- Ge3N4 (P31c, #159), substitutional Co impurity at the Ge site (Co_Ge): the study of a defect (r2SCAN, along one configuration coordinate) full width at half maximum of the defect emission at 300 K 0.45 eV, HR factor of the defect 4.7
- BeCu2GeSe4 (I-42m, #121): r2SCAN density ρ 5.37 g/cm³, energy relative to competing phases 36 meV per atom, cohesive energy 3.63 eV atom⁻¹
- Bi3AsTe2 (C2/c, #15), neutral Te-site vacancy (V_Te): r2SCAN+rVV10 change in net magnetic moment per vacancy 0.00 Bohr magnetons
- TiGe2O6(100) (C2/c, #15): r2SCAN+rVV10 surface energy per unit area 0.8 J m⁻²
- MoZnO4 (P-1, #2): an optimally tuned hybrid with spin-orbit coupling calculated band gap 6.2 eV [measured: optical gap 3.96 eV (roughly, as the cut-off of a 2 mm thickness, at an unstated temperature, by optical transmission, on a single crystal)]
- InNi4Tm (F-43m, #216): r2SCAN heat of formation -0.4 eV atom⁻¹
- Fe2CsS3(110) (Cmcm, #63), slab: large: r2SCAN oxygen adsorption energy calculated with the r²SCAN functional 1.907 eV
- pyrite-type NiAs2 (Pa-3, #205): r2SCAN G-modulus 75 GPa, modulus of elasticity 187 GPa
- CrBi15Y16O48 (P1, #1): r2SCAN (remark: with spin-orbit coupling) energy relative to competing phases 90 meV per atom
- Ag2CdSiS4 (I-42m): DD-r2SCANH with spin-orbit coupling calculated band gap 2.5 eV [measured: Ag2CdSiS4 (Pmn21): band gap 2.56 eV (powder, diffuse reflectance)]
- K2Sb4S7 (C2/c): HSE06 calculated band gap 2.3 eV
- Zn2SiO4 phase IV: G0W0 from r2SCAN, before the exciton calculated E_g (G0W0, no excitonic correction) 5.65 eV
- Ti5Si3B (P63/mcm), (10-12) surface: r2SCAN surface energy per unit area 2.3 J m⁻²
- VTi (P2_1/m, #11): r2SCAN+rVV10 heat of formation 0.0 eV atom⁻¹
- Sb2TeS2 (R3m, #160): HSE06 calculated band gap 0.9 eV
- AlZnPt2 (P4/mmm, #123): r2SCAN net magnetization 0.0 Bohr magnetons per atom
- ZnPd6Zr (P4/mmm, #123): r2SCAN G-modulus 56 GPa, modulus of elasticity 152 GPa
- Ba24MnMo7O48 (P1): HSE06 calculated band gap 1.5 eV
- In3CdSr2 (Cm, #8): r2SCAN+rVV10 mean atomic volume 29 A^3/atom
- Ga8Ag3Y3(100) (Immm, #71): r2SCAN surface energy per unit area 1.1 J m⁻²
- Ni2PrGeP (P4/nmm, #129): RPBE ΔE_H (RPBE) -0.57 eV, adsorption energy of CH3 calculated with the RPBE functional 0.57 eV, RPBE adsorption energy of H relative to that of CH3 -1.14 eV
- Co3ScP2 (C2/m, #12): r2SCAN (remark: the magnetic order is undecided) net magnetization 0.0 Bohr magnetons per atom
- BiPr3O6 (Ia-3, #206): HSE06 (remark: 4f levels left out) calculated band gap 3.5 eV
- spinel CdLu2Se4: G0W0 with spin-orbit coupling calculated band gap 1.9 eV
- ordered In1.5Ga0.5O3 (Ia-3, #206), interstitial Mn (Mn_i): the study of a defect (r2SCAN, against HSE06's band edges) energy of formation of the defect with the Fermi energy at the gap centre, in the growth limit that favours it -0.35 eV, ΔE_f of the interstitial (E_F at mid-gap, μ of the pure element) -1.34 eV
- La4Pd3Cu (Pmm2), face: (0 0 1): r2SCAN ⟨γ⟩_Wulff 0.85 J m⁻², surface area fraction of the dominant form on the equilibrium crystal shape 43 %, flatness of the Wulff polyhedron 1.14, elongation of the Wulff shape 1.05, Wulff shape sphericity Ψ 0.91, energy of formation for a particle 5 nanometres in size -0.485 eV atom⁻¹
- Pd4Tm3Ge4(121) (Immm, #71): r2SCAN (remark: on (121), with the saddle 0.57 eV below the gas) dissociative adsorption barrier of gas-phase H2O (r2SCAN) 0.00 eV
- wurtzite ZnSe (P6_3mc, #186), substitutional Cu impurity at the Zn site (Cu_Zn): r2SCAN, against HSE06's band edges acceptor ionization energy ΔE_A from the valence band edge 1.09 eV, deepest defect transition level, from the nearer of the VBM and CBM 1.09 eV
- Ni3La2 (Cmce, #64): r2SCAN+rVV10, for its lowest face specific surface energy 1.01 J m⁻², WF 2.71 eV
- La2TiO5 (Pnma): r2SCAN mean atomic volume 15 A^3/atom [measured: volume 15.32 Å³/atom (diffraction)]
- Hf3S2 (I4/mmm, #139): r2SCAN+D4 heat of formation -1.3 eV atom⁻¹
- In2Co (Fddd, #70): PBEsol net magnetization 0.0 Bohr magnetons per atom